DFT results

crystal, space group, theory, result, experimental value
BiScMoO6, Pca21, r2SCAN, largest longitudinal piezoelectric stress coefficient 1.30 C/m²; largest longitudinal piezoelectric strain coefficient 10.8 pC/N; largest longitudinal piezoelectric voltage coefficient 52.6 mV m/N; largest piezoelectric shear coefficient 24.2 pC/N; hydrostatic piezoelectric coefficient 5.8 pC/N; largest coupling of a longitudinal thickness vibration 5.4 %, -
monoclinic CF5NO, "Cm, monoclinic", rev-vdW-DF2, volume 15 Å³/atom, -
cubic intermetallic Na2AuIn, "F-43m, cubic", r2SCAN, width of the clear window above the lowest plasmon 0.00 eV; width of the hyperbolic range of photon energy 0.00 eV; chroma C* 27; lightness L* 79; redness a* 24; yellowness b* 12, -
monoclinic silver antimony sulfide (AgSbS2), "P2_1/m, monoclinic", r2SCAN+rVV10, volume 22 Å³/atom, AgSbS2 (C2/c): volume = 23.17 Å³/atom (diffraction)